With GGA-PBEsol, we obtain for CaWN₃ (P1) a calculated band gap E_g of 0.93 eV. With r²SCAN, we obtain for K2Si2O5 (Aea2) a net spin moment of 0.00 μB/atom. With r²SCAN, we obtain for LaBi₂O₄I (P4/mmm) a D_calc of 7.89 g cm⁻³ and a decomposition energy ΔE_d (compound minus competing phases) of -65 meV atom⁻¹. With GGA-PBEsol, we obtain for MgZrHg₆ (Fm-3m) a net spin moment of 0.00 μB/atom. Calculations on Hf2TaAu (P4/mmm) with the learned potential PET-MAD, at its own relaxed structure and not DFT's yield a V_0 (MLIP-relaxed structure) of 19.51 Å³ per atom, a formation energy ΔE_f with structures relaxed and evaluated by a machine-learned interatomic potential of -0.275 eV/atom and a formation energy with respect to competing phases, with relaxations and energies from the same ML interatomic potential of 61 meV atom⁻¹. Experiment gives Li2CuP (P-3m1) a volume of 13.68 Å³/atom (diffraction). Calculations on Li₂CuP (F-43m) with r²SCAN+rVV10 yield a mean atomic volume of 11.7 Å³ per atom. Measurements on BeSe (F-43m) find a highest zone-centre phonon of 501 cm⁻¹ (film, Raman scattering). With PBEsol, harmonic, we obtain for zinc-blende BeSe a softest optical mode frequency at q = 0 in GGA-PBEsol (negative if unstable) of 509 cm^-1, a PBEsol wavenumber of the highest mode at q = 0 with no LO-TO correction of 509 cm^-1, a lowest phonon frequency at cell-doubling q-points (PBEsol, negative if imaginary) of 98 cm^-1, a PBEsol frequency of the most unstable phonon mode (negative, or 0 if no mode is unstable) of 0 cm^-1, a maximum phonon frequency (PBEsol) of 610 cm^-1 and a mean vibrational frequency calculated with the PBEsol functional of 328 cm^-1. Calculations on AgHg2PBr2 (I-42d) with r²SCAN+D4 yield a minimum splitting between the top two valence bands near the VBM of 0.60 eV, a hole effective mass in the lightest direction of 1.16 m₀, a highest hole effective mass in any crystal direction of 1.27 m₀ and a vertical energy spacing from the valence band edge to the next band below of 0.67 eV. Calculations on SrInGe (Pnma) with r²SCAN+rVV10 yield a largest plasma energy ħω_p along any direction of 5.34 eV and a ħω_p,max − ħω_p,min of 3.05 eV. With r²SCAN+rVV10, we obtain for GaPBr (P-3m1) (remark: or more) a m*_e along the heaviest axis of 50 m₀. With r²SCAN+rVV10, we obtain for RhReAs₂Te₂ (P2₁2₁2) (remark: without LO-TO splitting) a highest phonon wavenumber at q = 0 (without LO–TO splitting) of 284 cm^-1. Calculations on KNaCa₂(BO₃)₂ (P-6) with r²SCAN yield an electronic contribution to the dielectric constant of 2.69, a minimum optical vibrational frequency of 75 cm^-1, a top of the phonon spectrum at Γ with the LO–TO correction applied of 1347 cm^-1 and a Pekar factor 1/ε_∞ − 1/ε_0 of 0.262. Calculations on Na₃Li₂ReO₆ (C2/m) with r²SCAN yield a heavier-to-lighter carrier mean effective mass ratio of 1.96. With LDA, we obtain for Al(SCN)S (P2₁/m) a D_calc of 2.37 g cm⁻³. With an independent-particle absorption spectrum (r²SCAN, shifted to HSE06's gap), we obtain for Hg₃BO₃ (R-3c) an optical birefringence at 589 nm of 0.444, a real part of the complex refractive index at 589 nm of 2.27 and a calculated absorption onset offset E_onset − E_g of 0.22 eV. Calculations on Tl₃AsO₄ (P6₃) (start: r²SCAN) with GW (G₀W₀@r²SCAN) yield a calculated band gap E_g of 3.97 eV. With DD-r²SCANH with spin-orbit coupling, we obtain for AgGaGeSe₄ (I-4) a DD-r2SCANH minimum direct gap minus fundamental gap of 0.00 eV. Calculations on Rb₂Ti₆O₁₃ (C2/m) with HSE yield a mean atomic volume of 12.9 Å³ per atom. With linear response in PBEsol, we obtain for BaPtCdIn₂ (I4mm) a λ_e-ph of 0.65. Experiment gives Hf2Pd (I4/mmm) a volume of 19.48 Å³/atom (diffraction). Calculations on Hf₂Pd (I4/mmm) with r²SCAN yield a mean atomic volume of 19.3 Å³ per atom. Calculations on HfNbCAs (P-3m1) with r²SCAN yield a D_calc of 9.91 g cm⁻³, a decomposition energy ΔE_d (compound minus competing phases) of -8 meV atom⁻¹, an E_coh per atom of 6.78 eV/atom and a DOS at the Fermi level of 0.16 per eV per atom. Calculations on CeHf₂O₆ (Pca2₁) with r²SCAN yield an ε(0) of 29.5. Calculations on ZrNBr (P4/nmm) with r²SCAN+rVV10 yield a minimum optical vibrational frequency of -15 cm^-1 and a top of the phonon spectrum at Γ with the LO–TO correction applied of 707 cm^-1. Calculations on SrMgZn₄P₄ (P2/m) with r²SCAN yield a mean atomic volume of 19.0 Å³ per atom.